{"compound": "monoclinic Al5As6In2P", "space_group": "#8", "method": "DFT-PBE", "mh* (harmonic average over directions) [m_0]": 0.196}
{"compound": "SnSSe", "space_group": "P3m1", "system": "-0.8% biaxial strain in the (0001) plane", "method": "PBE+D3(BJ)", "a-axis length [angstrom]": 3.716, "c-axis lattice parameter [angstrom]": 23.88, "ρ_calc [g/cm3]": 5.343, "mean NN distance [angstrom]": 2.637, "minimum first-shell distance around Sn [angstrom]": 2.592, "longest center-to-vertex distance in the Sn coordination polyhedron [angstrom]": 2.698}
{"compound": "HfZr2TiN4", "space_group": "Imma", "system": "Imma order with 62% unlike pairs", "method": "PET-OMAD-S (machine-learned potential)", "formation energy from the elements [eV atom⁻¹]": -1.93}
{"compound": "hexagonal AlGaIn2O6", "space_group": "#187", "system": "(11-20) in-plane biaxial strain of +1%", "method": "DFT (LDA)", "calculated band gap [eV]": 1.74}
{"compound": "trigonal Al4BInN6", "space_group": "#156", "method": "DFT-PBEsol", "a-axis length [angstrom]": 3.094, "c-axis lattice parameter [angstrom]": 15.21, "ρ_calc [g/cm3]": 4.183, "mean NN distance [angstrom]": 1.828}
{"compound": "hexagonal InS2Ta", "space_group": "#194", "method": "DFT-PBE", "DOS within ~0.2 eV of EF [states/eV per atom]": 0.383}
{"compound": "orthorhombic Si2TaTi", "space_group": "#47", "method": "DFT (LDA)", "remark": "without LO-TO splitting", "highest optical phonon frequency at Γ [1/cm]": 404}
{"compound": "NiAs-type PtSn", "method": "DFT-PBE", "DOS within ~0.2 eV of EF [states/eV per atom]": 0.391, "mean Fermi velocity ⟨vF⟩ [10⁵ m/s]": 9.454}
{"compound": "tetragonal LaMgO4Sc", "space_group": "#107", "system": "lattice fixed to that of MgLaLuO4", "method": "DFT-PBEsol", "me* [m_0]": 0.64}
{"compound": "tetragonal C5GeSi4", "space_group": "#119", "system": "under uniaxial strain of +1.2% in the [110] direction", "method": "PET-OMat-S+D3(BJ) (machine-learned potential)", "V/N [A^3/atom]": 10.6}
{"compound": "trigonal AlF6LiMg", "space_group": "#149", "method": "DFT-PBEsol", "remark": "without LO-TO splitting", "highest optical phonon frequency at Γ [1/cm]": 576}
{"compound": "orthorhombic InN3Sc2", "space_group": "#71", "system": "under uniaxial strain of -2% in the [010] direction", "method": "DFT-PBE", "remark": "doubtful", "mh* (harmonic average over directions) [m_0]": 0.491}
{"compound": "monoclinic Br2Cr", "space_group": "#12", "system": "pressurized to 1.5 GPa", "method": "rVV10", "remark": "not the ground state", "a-axis length [angstrom]": 7.069, "lattice parameter b [angstrom]": 3.646, "c-axis lattice parameter [angstrom]": 5.952, "ρ_calc [g/cm3]": 4.601, "mean NN distance [angstrom]": 2.548, "minimum first-shell distance around Br [angstrom]": 2.548, "measured": "Br2Cr (monoclinic ribbon-chain layered, distorted CdI2-type, C2/m): a = 7.129, b = 3.642, c = 6.258 Å (single crystal, 300 K, single-crystal XRD, on the paper's own axes); Br2Cr (monoclinic, C2/m) at ambient pressure: density 4.36 g/cm³"}
{"compound": "orthorhombic MgO3Zn2", "space_group": "#44", "system": "under uniaxial strain of +1.2% in the [001] direction", "method": "DFT-PBEsol", "longest center-to-vertex distance in the O coordination polyhedron [angstrom]": 1.982, "mean strain normal to the load axis [%]": -0.512}
{"compound": "orthorhombic CCsNS", "space_group": "#62", "system": "(001) in-plane biaxial strain of -1%", "method": "DFT (r2SCAN)", "me* [m_0]": 0.90}
{"compound": "Al4NAs2Sb", "space_group": "Pmm2", "method": "PET-OMAD-S (machine-learned potential)", "formation energy from the elements [eV atom⁻¹]": -0.33}
{"compound": "rhombohedral HfMoNa2O6", "space_group": "#146", "system": "under uniaxial strain of +1% in the [1-100] direction", "method": "PET-OMat-S (machine-learned potential)", "E_strain [meV atom⁻¹]": 0.117, "applied uniaxial stress (σ > 0 for tension) [GPa]": 1.412}
{"compound": "tetragonal Si3Sn", "space_group": "#115", "system": "(001) in-plane biaxial strain of +0.8%", "method": "DFT (r2SCAN)", "lowest zone-centre optic mode frequency (negative when imaginary) [1/cm]": 107.8}
{"compound": "orthorhombic As3N5", "space_group": "#44", "system": "(100) in-plane biaxial strain of -2.4%", "method": "DFT-PBEsol", "V/N [A^3/atom]": 10.9}
{"compound": "orthorhombic HfSi4TaTi2", "space_group": "#47", "method": "DFT (r2SCAN)", "DOS within ~0.2 eV of EF [states/eV per atom]": 0.518}
{"compound": "tetragonal NbRu3Ti2", "space_group": "#123", "method": "DFT-PBEsol", "remark": "without LO-TO splitting", "highest optical phonon frequency at Γ [1/cm]": 325}
{"compound": "LaTaO4", "space_group": "P-4m2", "method": "DFT-PBE", "mh* (harmonic average over directions) [m_0]": 8.544}
{"compound": "monoclinic Ge2O8SiSn", "space_group": "#12", "system": "under uniaxial strain of -1% in the [001] direction", "method": "HSE06@PBE", "calculated smallest direct gap [eV]": 3.742}
{"compound": "trigonal CNNbRu", "space_group": "#156", "method": "DFT-PBEsol", "calculated band gap [eV]": 0.00}